At the r2SCAN level, Sn substituting for In (site 2 of 2) in ScIn2CrO6 [R3] (1 in 8) (remark: doubtful) shows a calculated max. energy gap near EF of 1.127 eV.

At the r2SCAN+rVV10 level, Fe_Ru in NaBa3RuO6 [R-3c, rhombohedral] (1 in 4) (remark: not the ground state) shows a calculated max. energy gap near EF of 1.152 eV and a calculated HOMO-LUMO energy gap ΔEHL of 1.152 eV.

At the PBEsol level, Ba_K in K2CuSb [Cmcm, orthorhombic] (1 in 16) shows a calculated max. energy gap near EF of 0.729 eV and a calculated HOMO-LUMO energy gap ΔEHL of 0.000 eV.

According to HSE06, neutral V_O (site 5 of 10) in NbSeO5 [P1, triclinic] (28-atom cell) has a calculated max. energy gap near EF of 4.204 eV and a calculated HOMO-LUMO energy gap ΔEHL of 4.204 eV.

According to rSCAN, neutral V_Li in antifluorite Li2S [Fm-3m, cubic] (48-atom cell) has a calculated max. energy gap near EF of 3.916 eV and a calculated HOMO-LUMO energy gap ΔEHL of 0.000 eV.

According to r2SCAN, Sb_Mg in Mg6TiO8 [Fm-3m, cubic] (1 in 24) has a calculated max. energy gap near EF of 2.046 eV and a calculated HOMO-LUMO energy gap ΔEHL of 0.000 eV.

At the HSE06 level, Pb_In (site 2 of 2) in Y3Sc2In2N7 [Imm2, orthorhombic] (1 in 4) shows a calculated max. energy gap near EF of 1.467 eV and a calculated HOMO-LUMO energy gap ΔEHL of 0.000 eV.

At the HSE06 level, GeBi4S7 [Cm] shows a calculated max. energy gap near EF of 1.303 eV and a calculated HOMO-LUMO energy gap ΔEHL of 1.303 eV.

According to HSE06, Ba2CN2I2 [C2/m, monoclinic] has a calculated max. energy gap near EF of 4.637 eV and a calculated HOMO-LUMO energy gap ΔEHL of 4.637 eV.

At the HSE06 level, a neutral Mn vacancy (site 1 of 2) in Co2Mn3O8 [C2/m] (26-atom cell) shows a calculated max. energy gap near EF of 2.212 eV, a calculated HOMO-LUMO energy gap ΔEHL of 2.212 eV, a net μ_spin per cell of 1 Bohr magnetons and a largest local magnetic moment (spin contribution) of 3.041 Bohr magnetons.

According to r2SCAN, Rb2OsF2Br4 [C2/m, monoclinic] has a calculated max. energy gap near EF of 0.965 eV and a calculated HOMO-LUMO energy gap ΔEHL of 0.965 eV.

At the mBJ level, Te substituting for Ta in β-TaNO [P21/c] (6.25% Te) shows a calculated max. energy gap near EF of 1.711 eV and a calculated HOMO-LUMO energy gap ΔEHL of 0.000 eV. As measured, undoped TaNO (P21/c) has a band gap of 2.4 eV (powder, diffuse reflectance).